Computed values

Calculations on the (211) CsCl-type LiHg surface with r2SCAN meta-GGA yield a surface formation energy of 0.6 J m⁻².
Calculations on triclinic BaSrLaBiO6 (P-1, No. 2) with r²SCAN+rVV10 yield an average volume per atom of 16 Å3/atom.
With PBEsol, with HSE06's band energies, we obtain for chalcopyrite ZnGeP2 (I-42d) a ρ_acoustic/ρ_total for holes, to the nearest 5% of 15 %, a momentum scattering time of holes of 120 fs, a c-axis hole mobility (tetragonal, trigonal or hexagonal crystal) of 550 cm2/V·s, a hole mobility μh along the most favorable axis, calculated with full matrix elements of 550 cm2/V·s, a magnitude of the thermoelectric power α for hole doping of 10¹⁸ cm⁻³ within that model of 370 μV/K and a density of states effective mass m*d of holes from HSE06 bands of 0.48 m_0.
Calculations on tetragonal ordered BeTe0.6Se0.4 (I-4m2, No. 119) with r2SCAN meta-GGA yield a computed Kane energy at the minimum direct band gap of 0.09 eV.
With r2SCAN meta-GGA, we obtain for V2WMo (Fm-3m) an E_f of -0.1 eV/atom.
Calculations on Ba2TaO4 (I4/mmm) with G0W0 from r²SCAN yield a band narrowing at EF from r2SCAN to G0W0 of 4 %, a width of the occupied bands in r²SCAN-based single-shot GW of 1.33 eV and a G0W0 quasiparticle weight at the Fermi level (r2SCAN starting point) of 0.616.
With r2SCAN meta-GGA, we obtain for triclinic CaAl2Si6O16 (P1, No. 1) a net spin moment of 0.0 Bohr magnetons per atom.
With r2SCAN meta-GGA, we obtain for orthorhombic Ta4Ir5 (Immm, No. 71) an E_f of -0.6 eV/atom.
With r²SCANh, we obtain for palmierite-type Ba3Nb2O8 a computed energy band gap of 6.1 eV.
Calculations on Cd4GeS6 (Cc) with r2SCAN meta-GGA yield an average volume per atom of 24 Å3/atom. As measured, it has a volume of 23.06 Å³/atom (293 K, diffraction).
Calculations on monoclinic Li2Zn3Ti6O16 (P21, No. 4) with HSE06 hybrid DFT yield an average volume per atom of 11 Å3/atom.
Calculations on Be4Se3S (P-4m2) with r²SCAN+rVV10 yield a ρ of 3.87 g/cm3, a ΔE vs. competing phases of 11 meV/atom and an E_coh of 4.35 eV/atom.
Calculations on orthorhombic Ce(AsO4)F (Pnma, No. 62) with the Bethe-Salpeter equation for an X-ray absorption spectrum (on r²SCAN's bands) (remark: at one of O's 3 sites) yield a σ_abs at the first O K-edge XAS peak (BSE) of 0.79 Mb.
Calculations on the (11-22) surface of Mn5Si3-type Zr5Si3 (P63/mcm) with r2SCAN meta-GGA yield a surface formation energy of 1.9 J m⁻².
With r²SCAN+rVV10, we obtain for the (10-17) rhombohedral Co4Ni3 surface (R-3m, No. 166) an electron work function of 5.1 eV.
Calculations on monoclinic SrHg2Sn2 (C2/m, No. 12) with r²SCAN+rVV10, with independent particles yield a k_film(248 nm) of 2.34 and a refractive index n of the film at 248 nm of 0.92.
With Boltzmann equation in PET-MAD, on a structure that the potential relaxed and DFT didn't, we obtain for TlAgCdTe3 (Cm) (temperature: 300) (remark: without scattering by electrons) a highest principal lattice thermal conductivity at room temperature from the Peierls–Boltzmann equation with a machine-learned force field of 1.40 W/m-K, a lattice thermal conductivity along the least conductive direction at room temperature (BTE, machine-learned potential) of 1.24 W/m-K, a MLIP-based Boltzmann-transport lattice thermal conductivity anisotropy (highest/lowest direction) at room temperature of 1.14, an a-axis lattice thermal conductivity at room temperature (BTE, machine-learned potential) of 1.35 W/m-K, a MLIP-based phonon thermal conductivity in the b direction at room temperature from Boltzmann transport theory of 1.35 W/m-K and a κL,c(300 K) from MLIP + phonon BTE of 1.24 W/m-K.
Calculations on the (110) surface of Bi5Se8 (F-43m) with r²SCAN+rVV10 yield a surface formation energy of 0.3 J m⁻².
Calculations on La2PtAl6Ge4 (R-3m) with r2SCAN meta-GGA yield an average volume per atom of 21 Å3/atom.
With r2SCAN meta-GGA, we obtain for orthorhombic BaPt2Al (Pmmn, No. 59) an average volume per atom of 24 Å3/atom.
Calculations on ZnBeTe2 (P-4m2) with PBEsol, with HSE06's band energies yield a hole weighted mobility μw (mobility × DOS mass^(3/2)) of 57 cm2/V·s and a μp in the basal plane of a uniaxial (tetragonal, trigonal or hexagonal) crystal of 310 cm2/V·s.
With full matrix elements in PBEsol, on HSE06's bands, we obtain for monoclinic Ag2SiS3 (Cc, No. 9) an electron mobility calculated with full electron–phonon matrix elements of 260 cm2/V·s.
With r2SCAN meta-GGA, we obtain for trigonal ordered Hf0.25Zr0.75N (P-3m1, No. 164) a bulk modulus of 260 GPa.
With r²SCAN+U, we obtain for rhombohedral BaMo2(PO4)3 (R-3c, No. 167) an E_f of -2.6 eV/atom.